compound	symmetry	system	functional	computed E_g [eV]	measured
cubic TlAlF6	Fm-3m	-	HSE06	5.34	-
Ba2Ge	Fm-3m	start: HSE06	G0W0 from HSE06 with spin-orbit coupling	0.54	-
monoclinic Ti3SnO8	P2/m	-	B3LYP	4.01	-
Sr3La2Te10	I4/mmm	-	rev-vdW-DF2	0.00	-
monoclinic AgVS2	Cm	-	r²SCAN+rVV10	0.41	-
rhombohedral Ba2Be2ZrO6	R-3m	-	r2SCAN	4.93	-
orthorhombic FePdPtTiO6	Cccm	-	r²SCAN+U	0.57	-
monoclinic KHgAuSnTe4	C2	-	HSE06	1.43	-
rhombohedral SrSn2P2	R-3m	-	r2SCAN	0.00	-
SOF2	Pca21	-	HSE06+D3	7.16	-
monoclinic NaCaTiV3Co4Sb6	Pm	-	r2SCAN	0.26	-
TlAsSe2	Cc	-	HSE06 with spin-orbit coupling	1.15	-
monoclinic In4S3	C2/m	-	HSE06	1.04	-
orthorhombic CaPdO3	Cmcm	-	HSE06	2.50	-
monoclinic BS (boron monosulfide)	C2/m	-	HSE06	2.63	BS (rhombohedral (r-BS), R-3m): optical gap 3.1 eV (powder, absorption onset at 400 nm, p-type, UV-vis absorption)
orthorhombic FeNiB2	Pmc21	-	revTPSS	0.00	-
orthorhombic HgAlSbTe	Pmm2	-	r²SCANh	0.49	-
Co2TeO6	P42/mnm	-	HSE06	2.92	-
orthorhombic SiB4O8	Pba2	-	HSE06	9.45	-
orthorhombic WMoS4	Pmmn	-	HSE06	1.50	WMoS4 (alloy, P63/mmc): band gap 1.4 eV (photoluminescence at ambient conditions)
delafossite YCuO2	R-3m	-	DD-r²SCANH with spin-orbit coupling	4.54	YCuO2 (phase not stated): optical gap 3.5 eV
orthorhombic Na2PdSe2	Cmc21	-	vdW-DF-cx	0.68	-
beta-manganese sulfide	F-43m	-	r²SCAN+rVV10	2.00	-
hexagonal CrMnSi4	P6222	-	r2SCAN	0.10	-